Within DFT (PBEsol), tetragonal ZrTiNi in P4/nmm is found to have a C33 of 180.3 GPa, a C44 of 55.78 GPa, a Voigt-Reuss-Hill Poisson ratio ν_VRH of 0.347, a polycrystalline longitudinal elastic wave velocity vl of 5.431 km s⁻¹, an aggregate shear-wave velocity VS of 2.626 km s⁻¹ and a Debye temperature from elastic constants of 348.7 K.
Within DFT (PBEsol), Zr2NiAs4 in P-4m2 is found to have a C33 of 182.7 GPa, a C44 of 74.99 GPa, a Voigt-Reuss-Hill Poisson ratio ν_VRH of 0.286, a polycrystalline longitudinal elastic wave velocity vl of 5.504 km s⁻¹, an aggregate shear-wave velocity VS of 3.015 km s⁻¹ and a Debye temperature from elastic constants of 385.7 K.
tetragonal BaZnGaSn2 in I-4m2 was studied in DFT (PBEsol), where its C33 equals 76.48 GPa, its C44 equals 29.39 GPa, its direction-averaged Drude plasma frequency equals 4.132 eV, its Drude ħω_p (ab-plane component) equals 4.868 eV, its ħω_p,c equals 1.956 eV and its orientationally averaged ρλ figure of merit equals 27.16 10⁻¹⁶ Ω m².
Within DFT (PBEsol), tetragonal ordered Mg0.5Hg0.5GeP2 in I-4 is found to have a C33 of 93.77 GPa, a C44 of 45.48 GPa, a Γ-point frequency of the computational cell's topmost phonon branch of 380.8 cm-1, a Voigt-Reuss-Hill Poisson ratio ν_VRH of 0.295, a polycrystalline longitudinal elastic wave velocity vl of 5.013 km s⁻¹ and an aggregate shear-wave velocity VS of 2.701 km s⁻¹.
Within DFT (PBEsol), CGe9Si2 in P3m1 is found to have a C33 of 194.0 GPa, a C44 of 43.29 GPa, a Voigt-Reuss-Hill Poisson ratio ν_VRH of 0.236, a hardness (Vickers, empirical estimate) of 7.636 GPa, a polycrystalline longitudinal elastic wave velocity vl of 5.476 km s⁻¹ and an aggregate shear-wave velocity VS of 3.217 km s⁻¹.
V3Mo3Au2 in R32 was studied in DFT (PBEsol), where its C33 equals 308.8 GPa, its C44 equals 113.9 GPa, its maximum local spin moment equals 0.366 Bohr magnetons, its Voigt-Reuss-Hill Poisson ratio ν_VRH equals 0.346, its polycrystalline longitudinal elastic wave velocity vl equals 5.396 km s⁻¹ and its aggregate shear-wave velocity VS equals 2.619 km s⁻¹.
rhombohedral Rb3YI6 in R-3 was studied in DFT-LDA, where its C33 equals 13.49 GPa, its C44 equals 3.05 GPa, its Voigt-Reuss-Hill Poisson ratio ν_VRH equals 0.395, its polycrystalline longitudinal elastic wave velocity vl equals 2.133 km s⁻¹, its aggregate shear-wave velocity VS equals 0.890 km s⁻¹ and its Debye temperature from elastic constants equals 84.58 K.
Within HSE06 hybrid DFT, rhombohedral Sc2Pd3Pt in R-3m is found to have a C33 of 267.5 GPa, a C44 of 52.77 GPa, a Voigt-Reuss-Hill Poisson ratio ν_VRH of 0.340, a polycrystalline longitudinal elastic wave velocity vl of 4.870 km s⁻¹, an aggregate shear-wave velocity VS of 2.397 km s⁻¹ and a Debye temperature from elastic constants of 310.5 K.
Within DFT (PBEsol), rhombohedral ZrMo4VN6 in R3 is found to have a C33 of 636.2 GPa, a C44 of 146.3 GPa, a Voigt-Reuss-Hill Poisson ratio ν_VRH of 0.286, a polycrystalline longitudinal elastic wave velocity vl of 8.210 km s⁻¹, an aggregate shear-wave velocity VS of 4.497 km s⁻¹ and a Debye temperature from elastic constants of 695.9 K.
trigonal ordered Sn0.25Ge0.75Te in P3m1 was studied in rVV10, where its C33 equals 28.34 GPa, its C44 equals 5.31 GPa, its Γ-point frequency of the computational cell's topmost phonon branch equals 180.6 cm-1, its E_mix (ref. GeTe and SnTe, both P3m1) equals 5.723 meV/atom and its Voigt-Reuss-Hill Poisson ratio ν_VRH equals 0.302. When Sn0.25Ge0.75Te (alloy, R3m) is measured, the Poisson's ratio is 0.29 (resonant ultrasound spectroscopy at room temperature).
trigonal Hf2ZrSe2Te4 in P3m1 was studied in rVV10, where its C33 equals 41.70 GPa, its C44 equals 12.26 GPa and its Voigt-Reuss-Hill Poisson ratio ν_VRH equals 0.236.
Within DFT (PBEsol), RbMgZnBO3Br2 in R3 is found to have a C33 of 29.10 GPa, a C44 of 5.96 GPa, a Voigt-Reuss-Hill Poisson ratio ν_VRH of 0.330, a polycrystalline longitudinal elastic wave velocity vl of 3.970 km s⁻¹, an aggregate shear-wave velocity VS of 2.000 km s⁻¹ and a Debye temperature from elastic constants of 233.0 K.
Within DFT (PBEsol), trigonal Sn2Ge3C in P3m1 is found to have a C33 of 152.0 GPa, a C44 of 34.26 GPa, a Voigt-Reuss-Hill Poisson ratio ν_VRH of 0.272, a hardness (Vickers, empirical estimate) of 5.630 GPa, a polycrystalline longitudinal elastic wave velocity vl of 4.524 km s⁻¹ and an aggregate shear-wave velocity VS of 2.533 km s⁻¹.
Within PBEsol+SOC, tetragonal BaAl2S4 in I422 is found to have a C33 of 107.3 GPa, a C44 of 21.26 GPa, a Voigt-Reuss-Hill Poisson ratio ν_VRH of 0.257, a polycrystalline longitudinal elastic wave velocity vl of 4.587 km s⁻¹, an aggregate shear-wave velocity VS of 2.623 km s⁻¹ and a Debye temperature from elastic constants of 297.9 K.
tetragonal Ca2YCu3 in P4/mmm was studied in DFT (PBEsol), where its C33 equals 83.55 GPa, its C44 equals 24.76 GPa, its direction-averaged Drude plasma frequency equals 4.785 eV, its Drude ħω_p (ab-plane component) equals 5.270 eV, its ħω_p,c equals 3.625 eV and its orientationally averaged ρλ figure of merit equals 11.36 10⁻¹⁶ Ω m².
Within DFT-LDA, tetragonal Cs4TlBr5 in I4 is found to have a C33 of 46.33 GPa, a C44 of 3.64 GPa, a Voigt-Reuss-Hill Poisson ratio ν_VRH of 0.329, a polycrystalline longitudinal elastic wave velocity vl of 2.654 km s⁻¹, an aggregate shear-wave velocity VS of 1.340 km s⁻¹ and a Debye temperature from elastic constants of 130.7 K.
Within DFT (PBEsol), TiMoCN in R-3m is found to have a C33 of 456.2 GPa, a C44 of 207.0 GPa, a Voigt-Reuss-Hill Poisson ratio ν_VRH of 0.291, a polycrystalline longitudinal elastic wave velocity vl of 8.564 km s⁻¹, an aggregate shear-wave velocity VS of 4.650 km s⁻¹ and a Debye temperature from elastic constants of 722.3 K.
Ba2ZrSnO6 in I4/m was studied in DFT (PBEsol), where its C33 equals 297.5 GPa, its C44 equals 87.77 GPa, its Voigt-Reuss-Hill Poisson ratio ν_VRH equals 0.253, its polycrystalline longitudinal elastic wave velocity vl equals 6.490 km s⁻¹, its aggregate shear-wave velocity VS equals 3.733 km s⁻¹ and its Debye temperature from elastic constants equals 508.5 K.
Within DFT (PBEsol), Ga2SbSe4 in I4/m is found to have a C33 of 81.25 GPa, a C44 of 8.34 GPa, a Voigt-Reuss-Hill Poisson ratio ν_VRH of 0.247, a polycrystalline longitudinal elastic wave velocity vl of 2.816 km s⁻¹, an aggregate shear-wave velocity VS of 1.632 km s⁻¹ and a Debye temperature from elastic constants of 184.4 K.
Within HSE06 hybrid DFT, ScHfSn in P4/nmm is found to have a C33 of 189.6 GPa, a C44 of 40.08 GPa, a Voigt-Reuss-Hill Poisson ratio ν_VRH of 0.302, a polycrystalline longitudinal elastic wave velocity vl of 4.198 km s⁻¹, an aggregate shear-wave velocity VS of 2.236 km s⁻¹ and a Debye temperature from elastic constants of 260.0 K.
Within DFT (PBEsol), hexagonal ordered MgTe0.25Se0.75 in P6_3mc is found to have a C33 of 64.42 GPa, a C44 of 12.61 GPa, a Γ-point frequency of the computational cell's topmost phonon branch of 295.8 cm-1, an E_mix (ref. MgTe and MgSe, both P63mc) of 8.554 meV/atom, a Voigt-Reuss-Hill Poisson ratio ν_VRH of 0.363 and a polycrystalline longitudinal elastic wave velocity vl of 4.258 km s⁻¹.
Within DFT (PBEsol), YZn3Al4 in P4/mmm is found to have a C33 of 134.3 GPa, a C44 of 61.71 GPa, a Voigt-Reuss-Hill Poisson ratio ν_VRH of 0.277, a polycrystalline longitudinal elastic wave velocity vl of 5.571 km s⁻¹, an aggregate shear-wave velocity VS of 3.094 km s⁻¹ and a Debye temperature from elastic constants of 393.9 K.
Within SG4, tetragonal BaCuAlSi2 in I-4m2 is found to have a C33 of 132.8 GPa, a C44 of 47.28 GPa, a Voigt-Reuss-Hill Poisson ratio ν_VRH of 0.259, a polycrystalline longitudinal elastic wave velocity vl of 5.370 km s⁻¹, an aggregate shear-wave velocity VS of 3.061 km s⁻¹ and a Debye temperature from elastic constants of 378.9 K.
Within DFT (PBEsol), BaSr2In in I4/mmm is found to have a C33 of 20.51 GPa, a C44 of 13.11 GPa, a Voigt-Reuss-Hill Poisson ratio ν_VRH of 0.244, a polycrystalline longitudinal elastic wave velocity vl of 2.731 km s⁻¹, an aggregate shear-wave velocity VS of 1.589 km s⁻¹ and a Debye temperature from elastic constants of 148.5 K.
tetragonal CuAgSb in P4/nmm was studied in DFT (PBEsol), where its C33 equals 154.4 GPa, its C44 equals 26.37 GPa, its Voigt-Reuss-Hill Poisson ratio ν_VRH equals 0.378, its polycrystalline longitudinal elastic wave velocity vl equals 3.868 km s⁻¹, its aggregate shear-wave velocity VS equals 1.713 km s⁻¹ and its Debye temperature from elastic constants equals 220.0 K.
rhombohedral ScBi2InO6 in R3 was studied in DFT (PBEsol), where its C33 equals 130.1 GPa, its C44 equals 42.81 GPa, its Voigt-Reuss-Hill Poisson ratio ν_VRH equals 0.325, its polycrystalline longitudinal elastic wave velocity vl equals 4.489 km s⁻¹, its aggregate shear-wave velocity VS equals 2.284 km s⁻¹ and its Debye temperature from elastic constants equals 316.9 K.
Within DFT (PBEsol), tetragonal ordered Mg0.75Zn0.25Au in P4/mmm is found to have a C33 of 108.8 GPa, a C44 of 59.18 GPa, a Voigt-Reuss-Hill Poisson ratio ν_VRH of 0.369, a polycrystalline longitudinal elastic wave velocity vl of 3.495 km s⁻¹, an aggregate shear-wave velocity VS of 1.590 km s⁻¹ and a Debye temperature from elastic constants of 208.4 K.
tetragonal Ba4SiP in P4/mmm was studied in DFT (PBEsol), where its C33 equals 55.12 GPa, its C44 equals 5.79 GPa, its direction-averaged Drude plasma frequency equals 1.941 eV, its Drude ħω_p (ab-plane component) equals 1.955 eV, its ħω_p,c equals 1.914 eV and its orientationally averaged ρλ figure of merit equals 35.50 10⁻¹⁶ Ω m².
rhombohedral ordered Cd0.5Hg0.25Zn0.25Te in R3m was studied in DFT (PBEsol), where its C33 equals 75.15 GPa, its C44 equals 13.73 GPa, its Voigt-Reuss-Hill Poisson ratio ν_VRH equals 0.338, its polycrystalline longitudinal elastic wave velocity vl equals 3.167 km s⁻¹, its aggregate shear-wave velocity VS equals 1.568 km s⁻¹ and its Debye temperature from elastic constants equals 164.0 K.
Within DFT (PBEsol), tetragonal ordered Rb0.5Na0.5LiTe in P4mm is found to have a C33 of 16.87 GPa, a C44 of 6.09 GPa, a Voigt-Reuss-Hill Poisson ratio ν_VRH of 0.269, a polycrystalline longitudinal elastic wave velocity vl of 2.809 km s⁻¹, an aggregate shear-wave velocity VS of 1.579 km s⁻¹ and a Debye temperature from elastic constants of 169.5 K.
Mg2PdH4 in I4/mmm was studied in DFT (PBEsol), where its C33 equals 188.4 GPa, its C44 equals 41.18 GPa, its Voigt-Reuss-Hill Poisson ratio ν_VRH equals 0.270, its polycrystalline longitudinal elastic wave velocity vl equals 5.649 km s⁻¹, its aggregate shear-wave velocity VS equals 3.170 km s⁻¹ and its Debye temperature from elastic constants equals 506.0 K.
Within DFT (PBEsol), LaCuP in I41md is found to have a C33 of 209.7 GPa, a C44 of 69.82 GPa, a direction-averaged Drude plasma frequency of 2.982 eV, a Drude ħω_p (ab-plane component) of 3.100 eV, a ħω_p,c of 2.729 eV and an orientationally averaged ρλ figure of merit of 18.93 10⁻¹⁶ Ω m².